Simulation summary

Compound; Space group; Case; Method; Remark; Result; experiment
orthorhombic Co1 Ga5 Sc3; #38; -; r²SCAN+DMFT at 600 K with a fixed double counting; -; resistivity's change with a tenth of the assumed scattering rate 84 %; -
orthorhombic strontium zincate(1 0 1) surface; #62; -; r2SCAN; -; ionization potential 4.26 eV; -
La2O2Te; I4/mmm; -; r2SCAN; -; "lattice thermal conductivity along a at 300 K by the Boltzmann equation in r2SCAN 9.60 W/(m K); lattice thermal conductivity along b at 300 K by the Boltzmann equation in r2SCAN 9.60 W/(m K); lattice thermal conductivity along c at 300 K by the Boltzmann equation in r2SCAN 3.96 W/(m K); free path beyond which half of the heat is carried at 300 K by the Boltzmann equation in r2SCAN 25.3 nm; mean lattice thermal conductivity with one isotope of each element at 300 K by the Boltzmann equation in r2SCAN 7.86 W/(m K); share of the heat-carrying phonons' scattering that is by four-phonon collisions at 300 K by the Boltzmann equation in r2SCAN 13.2 %"; -
orthorhombic Cu1 O7 Sr1 V2; #62; -; r²SCAN+U; -; volume 13.3 Å³ per atom; volume = 13.35 Å³/atom (diffraction)
cubic Ba2 O6 Te1 Zn1; #225; -; a learned potential, at 300 K with vibrations, on a structure that the potential relaxed and DFT didn't; -; volume at 300 K with vibrations by a learned potential 13.45 Å³ per atom; -
orthorhombic silicon monoselenide; #36; -; r²SCAN+D4; -; volume 24.6 Å³ per atom; -
orthorhombic Al1 Co5 Sc12; #71; -; r²SCAN, from the optical spectrum; -; plasma energy of the free electrons 1.23 eV; -
TiGeO4; Cmmm; -; r²SCAN+U+rVV10; -; energy of formation -2.61 eV per atom; -
LiNb2O5; P1; -; r2SCAN; -; "largest atomic moment 0.37 μB; magnetisation 0.00 T"; -
monoclinic Cu1 Ga1 Te3 Zn1; #8; -; r²SCAN+rVV10; -; energy of formation -0.38 eV per atom; -
tetragonal Mg1 S2 Zn1; #115; temperature: 300; HSE06; -; lattice thermal conductivity along c at 300 K by the Boltzmann equation in HSE06 14.93 W/(m K); -
monoclinic Ca1 Fe1 O6 Si2; #15; -; r²SCAN+U+rVV10; -; energy of formation -2.93 eV per atom; formation enthalpy = -678.9 kcal/mol (hedenbergite)
Ca5In2Sb6; Pbam; -; derived from AMSET without the carriers' screening of phonons (r²SCAN's bands fitted to HSE06's, with spin-orbit coupling), and from the phonons' Boltzmann equation (r²SCAN+rVV10); -; peak figure of merit with electrons at 600 K for the lattice scaled from 300 K 0.669; -
rhombohedral N8 Ti3 Y5; #166; -; phonons alone in r²SCAN, at 300 K; -; "mean free path of electrons at 300 K in r2SCAN, with any correction for spin-orbit coupling 3.5 nm; phonon-limited resistivity at 300 K 41.72 μΩ cm"; -
tetragonal Hf1 Ni12 Zn3; #123; -; r2SCAN; -; bulk modulus 194 GPa; -
tetragonal Al1 Na1 Te2; #140; -; HSE06; -; calculated least direct gap 2.03 eV; -
rhombohedral Pb4 S4 Sn1 Te1; #160; -; HSE06+D3; -; net moment 0.00 μB per atom; -
hexagonal S3 Tb4 Te1; #194; -; r²SCAN+rVV10; -; "ratio of the second-greatest to the greatest of the three principal plasma energies 1; share of sunlight that a flat surface absorbs 36 %"; -
monoclinic Al22 Mg7 O40; #8; -; r²SCAN0; without LO-TO splitting; top optical phonon 940 cm⁻¹; -
HfZrW4; F-43m; -; Ziman's formula (on r²SCAN's electron-phonon coupling, with PBEsol's spin-orbit correction); -; rise of the phonon-limited resistivity with temperature at 300 K in r2SCAN, with any correction for spin-orbit coupling 0.363 % per K; -
Al2AsP; P-4m2; -; HSE06; -; "calculated least direct gap 2.12 eV; calculated band gap with spin-orbit coupling 1.83 eV"; -
1H-CaAlSi; P-6m2; -; rev-vdW-DF2; -; "density 2.40 g/cm³; energy above competing phases 2 meV/atom; states at Fermi level 0.34 per eV per atom"; -
orthorhombic Pd1 S1 Se1; #19; -; DD-r²SCANH with spin-orbit coupling; -; calculated band gap 0.56 eV; Pd1 S1 Se1 (PdS2 type): band gap = 0.65 eV
monoclinic Bi1 In1 Sn4; #12; -; G₀W₀@r²SCAN; -; "lifetime of electrons at 2 eV by G0W0 11.6 fs; inelastic mean free path of electrons at 2 eV by G0W0 13.5 nm; inelastic mean free path of electrons at 5 eV by G0W0 1.63 nm; lifetime of holes at 2 eV by G0W0 8.1 fs; inelastic mean free path of holes at 2 eV by G0W0 7.8 nm"; -
monoclinic Ni5 Ru2(1 0 0) surface; #15; -; r2SCAN; -; surface energy 2.53 J/m²; -
triclinic Cs2 Ge1 Li2 O4; #2; -; HSE06; -; calculated least direct gap 5.42 eV; -
BaTiOF4; Pca21; -; HSE06; -; static permittivity 13.7; -
tetragonal lead titanium oxide; -; -; r²SCANh; -; calculated band gap 2.91 eV; -
monoclinic Co1 Cu2 O5 Si1; #15; -; r²SCAN+U; -; "density 5.12 g/cm³; energy above competing phases 228 meV/atom"; -
hexagonal Al3 Ir1; #194; -; r2SCAN; -; "spin polarisation of the current, negative for the minority spin 0.00 %; lowest plasma frequency of any direction 3.36 eV; highest plasma frequency of any direction 3.60 eV; resistivity times mean free path 27.6 10⁻¹⁶ Ω m²; resistivity times mean free path, along the best axis 19.7 10⁻¹⁶ Ω m²; resistivity times mean free path, along the worst axis 34.5 10⁻¹⁶ Ω m²"; -
Pr6MoO12; R-3; -; r2SCAN; -; bulk modulus 136 GPa; -
orthorhombic Ag1 Cu2 P1 S4; #31; -; r2SCAN; -; "lattice thermal conductivity along a at 300 K by the Boltzmann equation in r2SCAN 1.32 W/(m K); lattice thermal conductivity along b at 300 K by the Boltzmann equation in r2SCAN 1.17 W/(m K); lattice thermal conductivity along c at 300 K by the Boltzmann equation in r2SCAN 1.28 W/(m K); free path beyond which half of the heat is carried at 300 K by the Boltzmann equation in r2SCAN 67.9 nm; mean lattice thermal conductivity with one isotope of each element at 300 K by the Boltzmann equation in r2SCAN 1.26 W/(m K); share of the heat-carrying phonons' scattering that is by four-phonon collisions at 300 K by the Boltzmann equation in r2SCAN 19.0 %"; -